formula; symmetry; system; method; result; experiment
Cs3Li2GeAs3; R32; -; r2SCAN+rVV10; calculated direct band gap 1.03 eV; -
Ba6InN2; P-6m2; -; r²SCAN; "site magnetic moment (max.) 0.23 Bohr magnetons; magnetisation μ0M 0.00 T; absolute spin polarisation at the Fermi level 0.0 %; magnetic energy difference ΔE = E_other − EFM (lowest-energy other order) -9 meV per magnetic atom"; -
YbIrH3; Pm-3m; -; r²SCAN; calculated band-gap energy 0.00 eV; -
H1 Li1 O1; P4/nmm, #129; -; HSE; ΔHf -1.61 eV per atom; formation enthalpy -487.4 kJ/mol (powder, 298.15 K, solution calorimetry in water)
Br3 Ge1 Li1; R3c, #161; carriers: both; a calculation of masses (PBEsol's bands fitted to HSE06's, with spin-orbit coupling); "hole Fermi surface complexity factor (HSE06) 1; assured p-type complexity factor at the HSE06 level 1; smallest HSE06-calculated vertical energy distance from the hole band to the next band near the VB edge 0.67 eV"; -
Ba5 C12 Ca1 N12 O12; R-3, #148; -; r2SCAN+rVV10; "pressure dependence of the mean index of refraction d⟨n⟩/dP 12.36 10⁻³ per GPa; max. stress optical coefficient (SOC) 24 per TPa; maximum M2 (longitudinal acoustic mode) 8.47 10⁻¹⁵ s³/kg; largest Brillouin scattering figure of merit n⁷p²/ρv 290.5 10⁻⁹ m² s/kg"; -
Ba1 Li1 Sb1; P6_3/mmc, #194; -; r2SCAN+rVV10; "relative weight of four-phonon processes in the scattering of heat-conducting phonons at 300 K (r2SCAN Boltzmann transport) 24 %; LTC in the direction of easiest heat flow at 300 K from the phonon Boltzmann equation at the r2SCAN level 3.88 W/(m·K)"; -
LaOsN2; P4/mmm; -; r²SCAN; r2SCAN square-wire resistivity ρ (w = 8 nm, T = 300 K) 12.5 uOhm cm; -